First-principles data

Within r²SCAN, CoPt2Ni5 (space group I4/mmm) is found to have an atomic volume of 11.9 Å^3/atom.
Within SevenNet-l3i5 (machine-learned potential), BaCaSn2O6 (space group Amm2) is found to have an atomic volume of 14.2 Å^3/atom.
Within SG4, tetragonal Hg2LiS4Tl (space group I-42m) is found to have an atomic volume of 24.4 Å^3/atom.
Within HSE06+D3, tetragonal CO2 (carbon dioxide) (space group P42/mnm) (at 1.5 gigapascals) is found to have an atomic volume of 13.2 Å^3/atom. In the lab, CO2 (Pa-3) at ambient pressure shows a volume of 14.82 Å³/atom (150 K, diffraction).
rhombohedral AgCl3K (space group R-3c) ((0001) biaxial strain, ε = -0.8%) was studied in LDA, where its atomic volume equals 23.4 Å^3/atom.
Within r²SCAN, trigonal C4Hf2MoSi (space group P3m1) is found to have an atomic volume of 13.7 Å^3/atom.
GaAlP2 (space group Pmm2) was studied in r²SCAN, where its atomic volume equals 20.4 Å^3/atom.
Within HSE06, orthorhombic ordered Ba0.25Ca0.75O (space group Cmmm) is found to have an atomic volume of 15.7 Å^3/atom.